DFT (r2SCAN) gives yttrium magnesium nitride (YMg₃N₃) [P3̄1m] a computed band gap of 2.2 eV. DFT (r2SCAN) predicts that Cl₂Cu₃Se [Imm2] has an energy of formation of -0.4 eV/atom. DFT (r2SCAN) predicts that LaBi12Sc11O36 [P1] has an energy of formation of -2.5 eV/atom. DFT (r2SCAN) gives BaGaLiMgN₄Si [I4̄] a bulk modulus of 116 GPa. r²SCAN+rVV10 gives a (001)-oriented surface of cesium zinc selenide (Cs₄ZnSe₃) [P1̄] (remark: perhaps lowered by a distortion) a surface energy of 0.3 J/m2. hybrid DFT (HSE06) gives CuNi(CN)4 [Cmcm] a computed least direct gap of 3.86 eV. Experiment gives it a band gap of 2.7 eV (powder, diffuse reflectance edge). DFT (r2SCAN) gives silver mercury indium sulfide (AgHg₂InS₄) [I4̄2m] a density of 6.17 g/cm³, an energy above competing phases of 18 meV/atom and a cohesive energy of 2.63 eV/atom. r²SCAN+rVV10 predicts that the (011̄) F₄N₂O₅S₂ surface [P1] has a surface energy of 0.1 J/m2.